Computed values

formula & symmetry & case & theory & remark & result & lab value \\
\hline
Sr2TiRuO6 & I4/m & +0.8% biaxial strain in the (001) plane & DFT-PBEsol & doubtful & average in-plane normal stress (+ tensile, − compressive) 2.961 GPa; spin polarization ratio near the Fermi energy -41.07 % & - \\
Al$_2$SeS & P$\bar{6}$m2 & - & r2SCAN+rVV10 & - & average electron effective mass 0.50 m_0 & - \\
Cu$_2$InScO$_4$ & P2/m & - & DFT (LDA) & - & VRH shear modulus G 40.04 GPa; Hill-averaged Young's modulus 110.4 GPa; polycrystalline Poisson's ratio ν (Hill average) 0.379; polycrystalline longitudinal elastic wave velocity v$_l$ 6.008 km/s; shear sound speed (polycrystalline) 2.653 km/s & - \\
Al2PAs & P-4m2 & - & DFT-PBE & - & elastic Debye temperature θ$_D$ 453.9 K & - \\
ZnHg$_2$STe$_2$ & P3m1 & - & r2SCANh & doubtful: the run may have ended in a false, metastable or unconverged electronic or spin state & calculated energy band gap 0.26 eV & - \\
sodium bismuth titanate (NaBiTi$_2$O$_6$) & P4mm & - & MACE-MPA-0 (machine-learned potential) & doubtful: it relaxed to a cell whose proportions differ from the given one's by over 8%; without LO-TO splitting & highest-frequency Γ mode without LO–TO splitting 785 cm⁻¹ & - \\
Be2CrCo & Fm-3m & - & r2SCAN+rVV10 & - & density of electronic states g(E) within roughly 0.2 eV on either side of the Fermi level 0.590 states/eV per atom; ⟨v$_F$⟩ 4.693 10⁵ m/s; spin polarization ratio near the Fermi energy -35.92 %; largest atomic spin magnetic moment 2.708 μB & - \\
TiPBr & P3m1 & - & MACE-MPA-0+D3(BJ) (machine-learned potential) & - & VRH shear modulus G 20.62 GPa; Hill-averaged Young's modulus 51.71 GPa; elastic tensor component C$_{11}$ 73.65 GPa; elastic tensor component C$_{12}$ 14.72 GPa; elastic tensor component C$_{13}$ 15.73 GPa; elastic tensor component C$_{33}$ 75.17 GPa & - \\
CuCo$_3$PtNi$_3$ & P$\bar{4}$m2 & - & MACE-MPA-0 (machine-learned potential) & - & elastic tensor component C$_{44}$ 135.6 GPa; polycrystalline Poisson's ratio ν (Hill average) 0.282; polycrystalline longitudinal elastic wave velocity v$_l$ 5.611 km/s; shear sound speed (polycrystalline) 3.091 km/s; elastic Debye temperature θ$_D$ 451.1 K & - \\
Pd$_8$Ge$_3$Si & Pmm2 & on the lattice of Ni8Ge3Si & DFT-r2SCAN & - & average nearest-neighbor distance ⟨d$_{NN}$⟩ 2.349 Å; mean first-shell distance ⟨R⟩ for the Pd site 2.550 Å & - \\
In2Ga2SeTe3 & Fmm2 & -1.5% biaxial strain in the (100) plane & RPBE & - & V/N 31.9 Å³/atom & - \\
Fe3PtCo2 & P4/mmm & - & DFT-PBEsol & - & density of electronic states g(E) within roughly 0.2 eV on either side of the Fermi level 0.716 states/eV per atom; spin polarization ratio near the Fermi energy -54.13 %; largest atomic spin magnetic moment 2.832 μB & - \\
CoPdNi$_2$Si$_8$ & Cm & -0.8% biaxial strain in the (010) plane & DFT-r2SCAN & - & longest Si–neighbour distance in the first coordination sphere 2.934 Å; (010) out-of-plane strain 0.671 % & - \\
copper gallium diselenide (CuGaSe$_2$) & P3m1 & - & DFT-PBEsol & - & density 5.547 g cm⁻³; average nearest-neighbor distance ⟨d$_{NN}$⟩ 2.372 Å; cell length a 3.950 Å; c-axis lattice parameter 6.452 Å; average Se-site bond length (4 nearest neighbors) 2.428 Å & CuGaSe2 (chalcopyrite, I-42d): density 5.56 g/cm³ \\
Ti$_2$MoN$_3$ & I4/mmm & at 12 GPa & DFT-PBEsol & - & V/N 9.2 Å³/atom & - \\
Cd$_3$STe$_2$ & I4/mmm & - & PET-OMat-S (machine-learned potential) & - & V/N 26.7 Å³/atom & - \\
Mg2TiB6 & Cmmm & - & revTPSS & - & density of electronic states g(E) within roughly 0.2 eV on either side of the Fermi level 0.213 states/eV per atom & - \\
Hg5S3SeTe & R3m & - & DFT-PBEsol & - & cell length a 4.282 Å; c-axis lattice parameter 52.74 Å; density 7.769 g cm⁻³; average nearest-neighbor distance ⟨d$_{NN}$⟩ 2.592 Å; shortest Hg nearest-neighbour distance 2.540 Å; longest Hg–neighbour distance in the first coordination sphere 2.821 Å & - \\
FeCoGeSi & P2$_1$ & +1.5% biaxial strain in the (001) plane & DFT-PBE & - & magnetization M 0.26 Bohr magnetons per atom & - \\
zinc-blende SiGe & F$\bar{4}$3m & +3.6% biaxial strain in the (110) plane & DFT-PBEsol & without LO-TO splitting & highest-frequency Γ mode without LO–TO splitting 393 cm⁻¹ & Si0.5Ge0.5 (diamond-type random alloy, Fd-3m): highest zone-centre phonon 490 cm⁻¹ (film, 300 K, Raman scattering) \\
Ge$_3$Si$_5$ & Cm & +3% uniaxial strain along [100] & PBE0 & - & calculated minimum direct energy gap 2.037 eV & - \\
ZnInAlO$_4$ & Imma & - & MACE-MPA-0+D3(BJ) (machine-learned potential) & - & V/N 11.3 Å³/atom & - \\
rock-salt barium sulfide & - & - & DFT-PBE & - & polycrystalline Poisson's ratio ν (Hill average) 0.256; polycrystalline longitudinal elastic wave velocity v$_l$ 4.192 km/s; shear sound speed (polycrystalline) 2.401 km/s; elastic Debye temperature θ$_D$ 247.1 K & - \\
ZrWN$_2$ & R$\bar{3}$m & at 10 GPa & DFT-PBEsol & - & density of electronic states g(E) within roughly 0.2 eV on either side of the Fermi level 0.434 states/eV per atom; ⟨v$_F$⟩ 6.566 10⁵ m/s & - \\
zinc-blende tin carbide & F$\bar{4}$3m & - & MS2 & - & calculated energy band gap 0.79 eV & - \\
CSi9 & Cm & - & Tersoff (force field) & - & V/N 17.5 Å³/atom & - \\
W$_4$Se$_3$Te$_5$ & P3m1 & - & DFT (LDA) & doubtful: it includes the strain energy of another functional's geometry & enthalpy of formation -0.25 eV/atom & - \\
TaSbO$_5$ & Pm & - & DFT (LDA) & - & minimum optical phonon frequency ω$_{min}$ at the Γ point (imaginary modes negative) 69.17 cm⁻¹; ⟨ε$_∞$⟩ 4.595; directionally averaged long-wavelength refractive index 2.144 & - \\
T′-La$_2$PdO$_4$ & - & - & DFT-PBE & doubtful & density of electronic states g(E) within roughly 0.2 eV on either side of the Fermi level 0.332 states/eV per atom & - \\
zinc silicon nitride (ZnSiN$_2$) & P3m1 & +1% biaxial strain in the (11-20) plane & SCAN & - & calculated minimum direct energy gap 0.829 eV & - \\
In$_5$Sb$_4$Bi & Imm2 & -0.75% biaxial strain in the (001) plane & PET-OMat-S (machine-learned potential) & - & V/N 37.0 Å³/atom & - \\
Ti$_2$YScO$_6$ & P3m1 & at 4.5 GPa & SCAN & - & density of electronic states g(E) within roughly 0.2 eV on either side of the Fermi level 0.370 states/eV per atom; spin polarization ratio near the Fermi energy 99.99 %; largest atomic spin magnetic moment 0.947 μB & - \\